Calculated properties

orthorhombic Ca5Cd2Pd (Fmmm) by r2SCAN meta-GGA → V/N 30.3 Å³/atom
orthorhombic lithium cobalt phosphate (Pna21), element: Li by r²SCAN+U → theoretical electronic band gap of the fully Li-deintercalated structure 1.68 eV
L21 Ag2InY by r2SCAN meta-GGA → K_0 85 GPa
KFe(SeO4)2 (C2/m) by r²SCAN+U → magnetic moment per atom 0.00 μB per atom
monoclinic aluminum tantalate (C2/m) by r2SCAN meta-GGA → G 88 GPa, elastic modulus 230 GPa
wurtzite cobalt(II) oxide (P63mc) by r²SCAN+U → site magnetic moment (max.) 2.46 μ_B, μ_0M 0.00 T, ferromagnetic stabilization energy relative to the lowest competing magnetic order -55.7 meV per magnetic atom; vs experimental value: CoO (Fm-3m): ordered moment = 3.8 μB (for Co, bulk)
pre-perovskite lead titanate by DFT (PBE) → heat of formation -2.31 eV/atom; vs experimental value: PbTiO3 (P4mm): formation enthalpy = -1195 kJ/mol (298 K)
Cs2TlRuF6 (Fm-3m) by r2SCAN meta-GGA → site magnetic moment (max.) 0.64 μ_B, μ_0M 0.06 T, ferromagnetic stabilization energy relative to the lowest competing magnetic order 0.0 meV per magnetic atom
tetragonal As2BaBeMn (I-4m2) by r2SCAN meta-GGA → magnetic moment per atom 0.00 μB per atom
CsWOF5 (Imm2) by HSE06 hybrid DFT → theoretical minimum direct energy gap 6.11 eV
LiCuO (I4/mmm) by G0W0 with the Bethe-Salpeter equation (from r²SCAN) (remark: estimated for the indirect exciton, with the direct one at 2.06 eV) → theoretical optical band gap (G0W0-BSE) 1.30 eV
orthorhombic S3TaTl (Pnma) by DFT (PBE) → V/N 24.5 Å³/atom; vs experimental value: volume = 22.97 Å³/atom (diffraction)